Sn3CSi8 [Cm]; PET-OMAD-S (machine-learned potential); energy of formation: 0.2 eV per atom
AlInCu2O4 [C2/m, No. 12], (010) slab, 4.5-Å-thick slab; LDA; mean distance to the nearest neighbour: 1.825 Å; distance between the film's outermost nuclei: 3.189 Å; shortest distance between two atoms: 1.747 Å
InScY2N4 [I4/mmm, No. 139], (100) slab, 7.2-Å-thick slab; PBE; surface energy: 0.9 J/m²
TiZrHf2Mg2O10 [Cm, No. 8]; PBE (remark: doubtful: it includes the strain energy of another functional's geometry); energy of formation: -3.2 eV per atom
tantala [Cmmm, No. 65]; PBE; volume: 14 Å³ per atom [measured: Ta2O5 (Pmmm): volume = 12.73 Å³/atom (diffraction)]
B20 GaPt, Hg-for-Ga substitution (Hg_Ga), site fraction 1/16; MACE-MPA-0 (machine-learned potential); substitution energy: 1.7 eV
CuSnO2 [P4mm], sheet, 1 layer; r2SCAN (remark: doubtful); work function: 4.9 eV
HfZrC2 [R-3m]; PBEsol; lattice constant a: 3.279 Å; lattice constant c: 16.07 Å
2H-gallium(III) arsenide, (10-10) slab, 10.4-Å-thick slab; PBE0@PBE; ionization potential: 5.6 eV [measured: GaAs (F-43m): ionisation energy = 5.56 eV]
corundum-type indium(III) oxide [R-3c, No. 167], (10-11) slab, 4.6-Å-thick slab; PBE; ionization potential: 5.9 eV [measured: In2O3 (Ia-3): ionisation energy = 8.15 eV]
HfSSe [Cm, No. 8]; PET-MAD-S 1.6+D3(BJ) (machine-learned potential); volume: 24 Å³ per atom
TiO2 [C2]; PBEsol; lattice constant a: 8.643 Å; lattice constant b: 13.57 Å; lattice constant c: 5.527 Å
W3V [Cmmm, No. 65]; r2SCAN; volume: 15 Å³ per atom
A15 trivanadium silicide; LDA (remark: doubtful: it includes the strain energy of another functional's geometry); energy of formation: -0.5 eV per atom [measured: formation enthalpy = -163.3 kJ/mol (powder, 298.15 K, fluorine bomb combustion calorimetry)]
Ba5Si3 [P4/ncc, No. 130]; r2SCAN; lattice constant a: 8.525 Å; lattice constant c: 16.53 Å [measured: a = 8.465, c = 16.45 Å (298 K, diffraction)]
AlGaN2 [Cm, No. 8], B-for-Ga substitution (B_Ga) (site 1 of 2), site fraction 1/8; HSE06@PBE; calculated widest gap near the Fermi level: 4.219 eV; calculated gap between filled and empty levels: 4.219 eV
CaMgTi4O8 [Amm2]; TPSS; net moment: 0.0 μB per atom
InAl2P3 [P3m1], Sn substituting for Al (site 1 of 2), 1 in 8; PBE (remark: doubtful: it includes the strain energy of another functional's geometry); substitution energy: 1.9 eV
W2Ta2CN3 [P3m1, No. 156], (11-20) slab, 7.3-Å-thick slab; PBEsol; density of states within about 0.2 eV of the Fermi level: 0.440 states/eV per atom
SnSi3C2Ge2 [Pmm2], under +3% of biaxial strain in the (001) plane (on the ordered crystal's own axes); PBEsol; lattice constant a: 3.222 Å; lattice constant b: 8.071 Å; lattice constant c: 5.289 Å
fcc cobalt, (001) slab, 3.5-Å-thick slab; PW91 (remark: doubtful: it includes the strain energy of another functional's geometry); surface energy: 2.4 J/m² [measured: Co (Fm-3m): mean surface energy = 2.282 J/m² (high temperature, near melting point)]
strontianite (SrCO3) [Pnma], (001) surface, 12.8 Å film; PBE; calculated band gap: 3.5 eV
CuPt-ordered GaAlAs2 [R3m]; PBE0@PBE; calculated widest gap near the Fermi level: 2.201 eV; calculated gap between filled and empty levels: 2.201 eV
Fe3GeC [Pm-3m, No. 221]; PBEsol; lattice constant a: 3.694 Å; density: 8.309 g/cm³; mean distance to the nearest neighbour: 2.000 Å; mean distance from Ge to its 12 nearest neighbours: 2.612 Å
vacancy-ordered double perovskite Cs2SnBr6 [Fm-3m], (111) surface, 18.7 Å film; HSE06@PBE; calculated band gap: 2.6 eV
CdMg4S5 [I-4m2, No. 119], (100) slab, 8.1-Å-thick slab; PET-OMAD-S+D3(BJ) (machine-learned potential); surface energy: 0.8 J/m²
Ti3ZrSi8 [C222, No. 21], neutral Si antisite on the Ti site (Si_Ti) (site 1 of 2), supercell of 24 atoms; PBE; density of states within about 0.4 eV of the Fermi level: 0.393 states/eV per atom
tsumoite (bismuth monotelluride), neutral Bi vacancy (V_Bi) (site 1 of 3), supercell of 36 atoms; r²SCAN+D4 (remark: doubtful: the moment doesn't fit the electron count, so bands are partly filled on this k-mesh); net spin moment of the cell: 1.362 μB; largest spin moment on one atom: 0.185 μB
MoSTe, neutral S vacancy (V_S) in a sheet, in-plane strain ε_xx = ε_yy = +1%, 36 atoms per cell; HSE06 (remark: doubtful); electron affinity: 3.6 eV
hexagonal-diamond Ge [P63/mmc], neutral Ge vacancy, 48-atom cell, from the pure elements; SevenNet-0 (machine-learned potential); defect formation energy: 1.0 eV [measured: Ge (Fd-3m): vacancy formation energy = 2 eV (from quenched-in acceptor attributed to vacancy, quenching)]
BiSbTe3 [C2/m, No. 12], atomically thin sheet, 2L; PBE+D3(BJ); ionization potential: 4.8 eV
Pt2Ti2GeSi [R3m, No. 160], neutral Ge antisite on the Ti site (Ge_Ti) (site 1 of 2), 24-atom cell, chemical potentials of the pure elements; PBEsol; defect formation energy: 2.2 eV